Calculated properties

alpha-CsCl in Pm-3m, +1.5% biaxial strain in the (001) plane, other dimensions held
functional: CHGNet 0.3.0 (machine-learned potential)
E_strain: 1.990 meV per atom
average in-plane stress (tensile positive): 0.540 GPa

titanium(IV) sulfide in P-3m1, (0001) plane strained biaxially by +3%
functional: GFN1-xTB (tight binding)
remark: doubtful: it relaxed to a cell whose proportions differ from the given one's by over 8%
N(E) within ~0.2 eV of E_F: 0.474 states/eV per atom
avg. Fermi velocity v_F: 0.967 10⁵ m/s
E_strain: 11.97 meV per atom
average in-plane stress (tensile positive): 3.368 GPa

CoF6FeRb in C2/m
functional: PBE+U
volume: 16.1 Å³/atom

AlAs4B3 in Imm2
functional: GFN1-xTB (tight binding)
remark: doubtful: it relaxed to a cell whose proportions differ from the given one's by over 8%
volume: 17.3 Å³/atom

B12LaSn in P4/mmm
functional: MACE-MPA-0 (machine-learned potential)
bulk modulus B: 182 GPa

double perovskite Ba2CoMoO6
functional: PBE
N(E) within ~0.2 eV of E_F: 0.469 states/eV per atom
spin polarization P close to the Fermi level: -99.93 %

ordered YGa0.5Al0.5N2 in Pmm2
functional: PBE
ΔH_f: -1.03 eV/atom

ordered W0.5Mo0.5GeSi in Cm, (010) plane strained biaxially by +2.4%
functional: SCAN
volume: 14.6 Å³/atom

ordered W0.5Mo0.5Se3 in P4/mmm
functional: LDA
remark: doubtful
N(E) within ~0.2 eV of E_F: 0.686 states/eV per atom

Ag2Se4SrZr in Cmm2
functional: PBE
ΔH_f: -1.01 eV/atom

ordered NbSTe0.5Se0.5 in R3m, (0001) plane strained biaxially by +1.5%
functional: rev-vdW-DF2
remark: doubtful: it includes the strain energy of another functional's geometry
E_strain: -2.853 meV per atom

ordered Cu3Sn0.5Ge0.5 in Pmm2
functional: PBEsol
density: 9.092 g cm⁻³
average nearest-neighbor distance: 2.578 angstrom
a-axis lattice constant: 4.202 angstrom
b-axis lattice constant: 5.438 angstrom
unit cell dimension c: 4.576 angstrom
mean distance between the germanium site and the 12 closest atoms: 2.620 angstrom

HfSi5N8 in I-4
functional: PET-OMat-S (machine-learned potential)
remark: doubtful: the cell is unstable against strain in DFT
elastic stiffness constant C44: 133.8 GPa
Poisson's ratio (Voigt–Reuss–Hill average): 0.368
longitudinal wave speed c_L in a polycrystal: 7.979 km s⁻¹
transverse elastic wave velocity in the polycrystal: 3.641 km s⁻¹
Debye temperature from elastic constants: 554.7 K

Ni in Fm-3m, +1.6% uniaxial strain along [001]
functional: PBE
N(E) within ~0.2 eV of E_F: 1.557 states/eV per atom
avg. Fermi velocity v_F: 2.993 10⁵ m/s
spin polarization P close to the Fermi level: -78.50 %
maximum local spin moment: 0.641 μB
expt.: unstrained Ni (Fm-3m): ordered moment = 0.6 μB (for Ni, reduced to saturation at 0 K)

GaIn2Se3, isolated sheet, +1% uniaxial strain along the shortest lattice vector
functional: PBEsol
transverse in-plane strain ε_trans: -0.286 %

wurtzite indium(III) phosphide in P63mc
functional: BLYP+D3
elastic stiffness constant C33: 117.6 GPa
elastic stiffness constant C44: 23.22 GPa